With HSE06, we obtain for SrMgS<sub>2</sub>O<sub>8</sub> (R-3, No. 148) a calculated smallest direct gap of 8.264 eV. Calculations on Fr<sub>2</sub>KAsH<sub>2</sub>F<sub>4</sub> (I4/mmm, No. 139) with DD-r2SCANH+SOC yield a calculated smallest direct gap of 4.608 eV. With LDA, we obtain for CsMg<sub>4</sub>Sb<sub>3</sub> (P4/mmm, No. 123) a calculated smallest direct gap of 0.849 eV. With HSE06, we obtain for La<sub>2</sub>In<sub>2</sub>O<sub>2</sub>Se<sub>3</sub>S (Pmc2<sub>1</sub>, No. 26) a calculated smallest direct gap of 2.006 eV. With DD-r2SCANH, we obtain for orthorhombic GeSe a calculated smallest direct gap of 1.415 eV. In experiments on GeSe (Pnma), the smallest direct gap is 1.21 eV (orthorhombic layered, 300 K, photoreflectance). Calculations on MgBi<sub>2</sub>HfO<sub>6</sub> (R3, No. 146) (strained +4.5% in shear between [11-20] and [0001]) with HSE06 yield a calculated smallest direct gap of 4.456 eV, an energy relative to the unstrained structure of 2.602 meV per atom and a tangential stress of 1.210 GPa. Calculations on BiGaO<sub>3</sub> (Pcca, No. 54) (ε_[001] = +1.2%, uniaxial) with HSE06 yield a calculated smallest direct gap of 3.178 eV. Calculations on ZnSn<sub>3</sub>O<sub>4</sub> (Pmm2, No. 25) with rVV10 yield a calculated smallest direct gap of 1.811 eV.